face-centered cubic Pt, (110) face, 5.6-Å-thick slab / DFT-LDA (remark: doubtful: it includes the strain energy of another functional's geometry) / γ_surf 2.53 J/m2; vs measured: Pt (Fm-3m): mean surface energy = 2.28 J/m² (polycrystal)
BiSbSeTe2 (space group R3m) / PBE+D3 (remark: doubtful: the gap is so narrow that the bands may be inverted) / electron band mass 0.10 mₑ
SSb3Sc3Se2Te6, two-dimensional structure / GGA-PBEsol (remark: doubtful) / E_vac − E_VBM 4.26 eV
Al4N2PSb (space group Pm), neutral P antisite on the Sb site (P_{Sb}), supercell size: 32 atoms / r2SCAN meta-GGA / electronic density of states near the Fermi level (within about 0.4 eV) 0.093 states/eV per atom
GeSSe, neutral S antisite on the Se site (S_{Se}) in a sheet, supercell size: 36 atoms / DFT-LDA (remark: doubtful) / E_vac − E_VBM 6.03 eV
Li2TiO3 (space group C2/c) / GGA-PBEsol / formation enthalpy -2.74 eV/atom; vs measured: Li2TiO3 (A): formation enthalpy = -1670.7 kJ/mol (298 K)
ClH2NaO (space group Cmcm) / r2SCAN meta-GGA / formation enthalpy -1.46 eV/atom
C3GeSi3Sn (space group P3m1) / DFT-LDA / unit cell dimension a 3.336 Å / c 11.28 Å / mass density 4.759 g/cc / average nearest-neighbour interatomic distance 1.944 Å / closest atom–atom distance 1.853 Å
Mg3O4Zn (space group Pm-3m) / GW (G0W0@PBE) / calculated energy band gap 4.46 eV
Cs2HgO2 (space group I4/mmm), (110) face, 9.6-Å-thick slab / GGA-PBE / γ_surf 0.11 J/m2
CN3Ta2W2 (space group Fmm2) / rSCAN / electronic density of states near the Fermi level (within about 0.4 eV) 0.219 states/eV per atom
ScVAlAs (space group Pmn21) / MACE-MPA-0 (machine-learned potential) / shear modulus (VRH average) 44.78 GPa / polycrystalline Young's modulus (Hill) 117.5 GPa
monoclinic Cu2S3Sn, (010) face, 11.4-Å-thick slab / GGA-PBEsol / γ_surf 0.50 J/m2
CsCl-type BrK, Se substitutional on Br (Se_{Br}), substitution level 1/16 / GGA-PBEsol / ΔE_sub 3.07 eV
NbO10Ta3 (space group P1) / GGA-PBEsol (remark: doubtful) / electron band mass 3.06 mₑ
InNi2Sb (space group Pmn21), (100) face, 3.8-Å-thick slab / AM05 (remark: doubtful: it includes the strain energy of another functional's geometry) / γ_surf 1.21 J/m2
3R-S2W (space group R3m), two-dimensional structure, 4-layer slab / r2SCAN+rVV10 / mh* (harmonic average over directions) 0.618 mₑ
CaCdGeP2 (space group P63mc), Au substitutional on Cd (Au_{Cd}), substitution level 1/6 / r2SCAN meta-GGA (remark: doubtful: the moment doesn't fit the electron count, so bands are partly filled on this k-mesh) / net spin magnetisation per cell 0.556 Bohr magnetons / largest atomic spin magnetic moment 0.043 Bohr magnetons
Ag2Se (space group Cmcm) / HSE06@PBE (remark: doubtful: the step to a band edge, which was taken from another method's bands, may not hold here) / calculated minimum direct energy gap 1.162 eV; vs measured: Ag2Se (P212121): band gap = 0.2 eV (polycrystal)
N2NbTa (space group Imm2), (100) face, 4.4-Å-thick slab / GGA-PBEsol / γ_surf 3.35 J/m2
In2Mg3Zn (space group P-62m) / PET-MAD-S 1.6 (machine-learned potential) / formation enthalpy -0.07 eV/atom
Co2HfSi2 (space group I4/mmm) / DFT-LDA / electronic density of states near the Fermi level (within about 0.4 eV) 0.561 states/eV per atom
Ta3C2Si (space group P63/mmc), B substituting for C, 6.25% B / r2SCAN meta-GGA / electronic density of states near the Fermi level (within about 0.4 eV) 0.417 states/eV per atom
Al3C3Sc (space group P63/mmc), neutral Sc vacancy (V_{Sc}), supercell size: 56 atoms / GGA-PBE / average outward displacement of the defect's nearest neighbors 0.097 Å / maximum displacement of a host atom from its unrelaxed position 0.310 Å